1. Lu2Se3 (Fddd), (103) surface: DFT-r2SCAN surface energy per unit area 0.52 J m-2
2. RuCuAl₂ (P4/mmm, No. 123): DFT-r2SCAN net spin moment 0.00 Bohr magnetons per atom
3. Th4C2O (C2/m), (201) surface: the study of adsorption in HSE06 (starting from r2SCAN's structures) E_ads(H) from HSE06 -1.25 eV
4. KSmO₂ (R-3m, No. 166): DFT-r2SCAN shear elastic modulus 49 GPa, elastic modulus 123 GPa
5. YZr₂N₃ (I4/mmm, No. 139): DFT-r2SCAN shear elastic modulus 159 GPa, elastic modulus 386 GPa
6. Sc₂BiS (R-3m, No. 166): r2SCAN+rVV10 bulk modulus K 83 GPa
7. magnesium hafnate (R3c, No. 161): DFT-HSE06 calculated smallest direct band-gap energy E_g,dir 6.94 eV, calculated band-gap energy (incl. SOC) 6.90 eV
8. Sc₂Zr₃N₄ (P-3m1, No. 164), (10-14) slab: DFT-r2SCAN surface energy per unit area 1.63 J m-2
9. Ti₈C₂N (C2/m, No. 12), neutral titanium monovacancy (VTi): DFT-r2SCAN neutral vacancy formation energy E_f for the lowest-electronegativity element 3.35 eV, total magnetic moment change ΔM upon vacancy formation 0.00 μB
10. Er₅In₂Sb₂ (Cmce, No. 64): r2SCAN+rVV10 (remark: 4f moments left out; the magnetic order is undecided) site magnetic moment (max.) 0.08 μB, magnetisation μ_0M 0.04 T, absolute DOS spin polarization at E_F 46 %, energy of the lowest non-ferromagnetic order relative to the ferromagnetic state 2 meV per magnetic atom
11. Ga₈SnSi₇O₂₈ (P1, No. 1): DFT-r2SCAN net spin moment 0.00 Bohr magnetons per atom
12. Nb₄GaC₂ (Cmcm, No. 63), isolated Mg solute atom: DFT-r2SCAN solution energy of Mg 0.83 eV, Mg solution enthalpy at saturation 0.83 eV, ΔV_rel(Mg) 1.2 Å^3
13. MgCoAl₂ (Cmcm, No. 63): DFT-r2SCAN bulk modulus K 86 GPa
14. CaPdCu (Pnma, No. 62): DFT-r2SCAN cell volume per atom 19.0 Å³ per atom
15. In₃AlP₄ (P-43m, No. 215): DFT-HSE06 net spin moment 0.00 Bohr magnetons per atom
16. Cu₂MoO₄ (Fddd, No. 70), hydrogen interstitial defect (Hᵢ): r2SCAN, against HSE06's band edges defect donor level below the conduction band edge 1.51 eV, energy separation between the deepest defect level and the nearest band edge 1.16 eV, acceptor level above the VBM 1.16 eV, H⁺ interstitial formation energy at the valence band edge 0.43 eV
17. Sc₅AsSe₄ (I4/m, No. 87): r2SCAN+rVV10 weighted surface energy of the Wulff shape 0.733 J m-2, degree of flatness of the equilibrium particle shape 1.01, equilibrium crystal shape (ECS) elongation 1, sphericity (Wulff construction) 0.82, ΔE_f (5 nm particle) -1.687 eV atom⁻¹
18. Ca3GeBr2 (Immm): an optimally tuned hybrid (PBE-based) optimally tuned α_SR 22.9 %, ⟨r²⟩ − ⟨r⟩² of the Wannier function used for tuning 5.24 Å²
19. BeGeN2 (Pna21): DFT-HSE06 calculated smallest direct band-gap energy E_g,dir 5.03 eV, calculated band-gap energy (incl. SOC) 5.03 eV [experiment: BeGeN2 (Pmc21): band gap = 4.9 eV (powder, diffuse reflectance)]
20. LaAu (Cmcm, No. 63): r2SCAN+rVV10 bulk modulus K 74 GPa
21. Zr₄BN₃ (Pm-3m, No. 221), isolated Mg solute atom: DFT-r2SCAN solution energy of Mg on the Zr site 1.22 eV, ΔH_sol(Mg on Zr site) at saturation 1.22 eV, relaxation volume of Mg on the Zr site -1.6 Å^3
22. Y₄As₃ (R-3m, No. 166): DFT-r2SCAN shear elastic modulus 35 GPa, elastic modulus 88 GPa
23. Ba7CuRu16O48 (Cm): DFT-r2SCAN bulk modulus K 86 GPa
24. TaRu₃ (Pm-3m, No. 221), (1 1 1) slab, sites: 2: RPA, on RPBE's structures CO adsorption energy (RPA) -1.60 eV
25. LaB₂C (R-3m, No. 166): DFT-r2SCAN cell volume per atom 13.0 Å³ per atom
26. Ag2ZnSiTe4 (I-4), neutral Zn vacancy, Zn-rich: DFT-r2SCAN E_f 1.78 eV
27. KSn(SO₄)F (P-1, No. 2): PBE0 cell volume per atom 17.5 Å³ per atom [experiment: volume = 16.49 Å³/atom (diffraction)]
28. Sc₂NiGa₃ (Cm, No. 8): DFT-r2SCAN bulk modulus K 102 GPa
29. YZr5N6 (C2/m): DFT-PBEsol shear elastic modulus 157 GPa, elastic modulus 389 GPa
30. CdZn₄Se₅ (I-4, No. 82): DFT-HSE06 calculated E_g 2.18 eV [experiment: Cd0.2Zn0.8Se (alloy, zincblende, F-43m): band gap = 2.37 eV (film, 300 K, spectroscopic ellipsometry)]
31. Sc₄RhCu₃ (Im-3m, No. 229): DFT-r2SCAN cell volume per atom 16.9 Å³ per atom
32. Ti₃CrAl₂ (Cmmm, No. 65): DFT-r2SCAN bulk modulus K 139 GPa